DFT results

Task: estimate the PBE+D3(BJ) result for W2S3Se (Cm).
Answer: lattice parameter along the a axis 12.39 angstrom, b 3.187 angstrom, lattice constant c 5.515 angstrom, theoretical density 8.366 g/cm^3, average nearest-neighbor distance ⟨d_NN⟩ 2.426 angstrom and conventional unit cell angle β 98.39 degrees

Task: estimate the PBEsol result for Ag substituting for Zn in ZnGaAlO4 (Imma) (1 in 4).
Answer: lattice parameter along the a axis 5.805 angstrom, b 5.901 angstrom, lattice constant c 8.332 angstrom, average distance from the dopant site to its 4 nearest neighbors 2.102 angstrom and volumetric strain based on volume per atom 2.534 %

Task: estimate the PBEsol result for lithium cuprate (Immm).
Answer: lattice parameter along the a axis 2.883 angstrom, b 3.691 angstrom, lattice constant c 9.148 angstrom, theoretical density 3.733 g/cm^3, average nearest-neighbor distance ⟨d_NN⟩ 1.933 angstrom and separation of the closest pair of atoms 1.930 angstrom
In the lab, Li2CuO2 (Immm) shows a = 2.86, b = 3.655, c = 9.377 Å (diffraction, on the paper's own axes) and a density of 3.68 g/cm³ (single crystal, X-ray diffraction).

Task: estimate the PBE+D3(BJ) result for bromine substituting for selenium (Br_{Se}) in Ga4SeS3 (P3m1) (-2.4% (0001) epitaxial strain, dopant fraction 1/4).
Answer: lattice parameter along the a axis 3.546 angstrom, lattice constant c 15.79 angstrom, average distance from the dopant site to its 3 nearest neighbors 2.657 angstrom and volumetric strain based on volume per atom -0.243 %

Task: estimate the LDA result for niobium titanium vanadium oxide (Nb2TiVO8) (Cm).
Answer: lattice parameter along the a axis 12.27 angstrom, b 3.851 angstrom, lattice constant c 6.527 angstrom, theoretical density 4.651 g/cm^3, average nearest-neighbor distance ⟨d_NN⟩ 1.878 angstrom and conventional unit cell angle β 107.2 degrees

Q: What does LDA give for Bi substituting for Nb in HfNbN2 (P-3m1) (1 in 8)?
A: The lattice parameter along the a axis is 3.056 angstrom, the lattice constant c is 10.89 angstrom, the average distance from the dopant site to its 6 nearest neighbors is 2.394 angstrom and the volumetric strain based on volume per atom is 3.053 %.

Q: What does PBEsol give for intermetallic Hf2Zr3Pb (P-6m2)?
A: The lattice parameter along the a axis is 3.231 angstrom and the lattice constant c is 15.05 angstrom.

Q: What does PBEsol give for tantalum niobium nitride (Ta2NbN3) (Imm2)?
A: The lattice parameter along the a axis is 5.792 angstrom, the b is 8.984 angstrom, the lattice constant c is 5.186 angstrom, the theoretical density is 12.23 g/cm^3, the average nearest-neighbor distance ⟨d_NN⟩ is 2.074 angstrom and the separation of the closest pair of atoms is 2.033 angstrom.

Task: estimate the PBEsol result for boron substituting for carbon (B_{C}) (site 5 of 6) in GeSi5C6 (P3m1) (1/24 substitution).
Answer: lattice parameter along the a axis 3.110 angstrom, lattice constant c 15.33 angstrom, average distance from the dopant site to its 4 nearest neighbors 1.952 angstrom and volumetric strain based on volume per atom 0.902 %

Task: estimate the PBEsol result for Li substituting for Zn (site 2 of 2) in Cd2ZnSe3 (P3m1) (1 in 6).
Answer: lattice parameter along the a axis 4.177 angstrom, lattice constant c 20.72 angstrom, average distance from the dopant site to its 4 nearest neighbors 2.574 angstrom and volumetric strain based on volume per atom 0.071 %

Q: What does PBEsol give for intermetallic HfTiRuCu (P4mm)?
A: The lattice parameter along the a axis is 3.107 angstrom, the lattice constant c is 6.311 angstrom, the theoretical density is 10.66 g/cm^3, the average nearest-neighbor distance ⟨d_NN⟩ is 2.663 angstrom and the separation of the closest pair of atoms is 2.625 angstrom.

Q: What does PBE give for galena (lead(II) sulfide)?
A: The lattice parameter along the a axis is 6.004 angstrom, the theoretical density is 7.345 g/cm^3, the average nearest-neighbor distance ⟨d_NN⟩ is 3.002 angstrom and the separation of the closest pair of atoms is 3.002 angstrom.
In experiments on it, a = 5.936 Å (cubic, 299 K) and the density is 7.58 g/cm³ (galena, specific gravity).

Q: What does PBE give for tetragonal tungsten disilicide (at a (001) biaxial strain of -2.4%)?
A: The lattice parameter along the a axis is 3.152 angstrom and the lattice constant c is 7.944 angstrom.
In experiments on unstrained WSi2 (MoSi2 type, I4/mmm), a = 3.212, c = 7.835 Å.

Q: What does PBEsol give for bismuth substituting for tellurium (Bi_{Te}) in CdHgSTe (R3m) (1/7 substitution)?
A: The lattice parameter along the a axis is 4.346 angstrom, the lattice constant c is 21.73 angstrom, the average distance from the dopant site to its 4 nearest neighbors is 2.796 angstrom and the volumetric strain based on volume per atom is 0.320 %.

Q: What does r2SCAN give for Cl substituting for N in NbN (P-3m1) (1 in 18)?
A: The lattice parameter along the a axis is 2.947 angstrom, the lattice constant c is 5.906 angstrom, the average distance from the dopant site to its 6 nearest neighbors is 2.427 angstrom and the volumetric strain based on volume per atom is 2.504 %.

Q: What does PBEsol give for a (110) film of NiAl (about 8 Å thick)?
A: The lattice parameter along the a axis is 2.863 angstrom, the b is 4.048 angstrom, the average nearest-neighbor distance ⟨d_NN⟩ is 2.431 angstrom and the separation of the outermost nuclei along the surface normal is 6.229 angstrom.

Q: What does PBE give for HgTe (F-43m)?
A: The lattice parameter along the a axis is 6.656 angstrom, the theoretical density is 7.391 g/cm^3, the average nearest-neighbor distance ⟨d_NN⟩ is 2.882 angstrom and the average distance from Hg to its 4 nearest neighbors is 2.882 angstrom.
Experimentally, it has a = 6.429 Å (sphalerite, 298 K) and a density of 8.17 g/cm³.

Task: estimate the PBE result for HgZnSTe (Pmm2).
Answer: lattice parameter along the a axis 4.227 angstrom, b 4.329 angstrom and lattice constant c 6.114 angstrom

Task: estimate the PBEsol result for calcium cobalt phosphide (CaCo2P2) (I4/mmm).
Answer: lattice parameter along the a axis 3.800 angstrom, lattice constant c 9.423 angstrom, theoretical density 5.368 g/cm^3, average nearest-neighbor distance ⟨d_NN⟩ 2.360 angstrom and separation of the closest pair of atoms 2.212 angstrom
Experimentally, it has a = 3.851, c = 9.555 Å (2 K, neutron powder diffraction).

Q: What does PBE+D3(BJ) give for tellurium substituting for iodine (Te_{I}) (next to 2 Cd) in cadmium mercury iodide (CdHgI4) (P-4m2) (12.5% Te doping)?
A: The lattice parameter along the a axis is 4.384 angstrom, the lattice constant c is 12.30 angstrom, the average distance from the dopant site to its 2 nearest neighbors is 2.780 angstrom and the volumetric strain based on volume per atom is -2.203 %.

Q: What does PBE give for intermetallic HfAgGa2 (P4/mmm)?
A: The lattice parameter along the a axis is 4.217 angstrom and the lattice constant c is 3.958 angstrom.

Q: What does r2SCAN give for titanium nitride (Ti8N5) (P-4m2)?
A: The lattice parameter along the a axis is 4.188 angstrom and the lattice constant c is 8.594 angstrom.

Q: What does PBEsol give for tin substituting for gallium (Sn_{Ga}) in indium gallium scandium nitride (InGaSc2N4) (P3m1) (1/4 substitution)?
A: The lattice parameter along the a axis is 3.470 angstrom, the lattice constant c is 10.75 angstrom, the average distance from the dopant site to its 4 nearest neighbors is 2.151 angstrom and the volumetric strain based on volume per atom is 2.201 %.

Task: estimate the PBEsol result for barium substituting for rubidium (Ba_{Rb}) in CsCl-type rubidium iodide (1/16 substitution).
Answer: lattice parameter along the a axis 4.347 angstrom, average distance from the dopant site to its 8 nearest neighbors 3.640 angstrom and volumetric strain based on volume per atom -0.339 %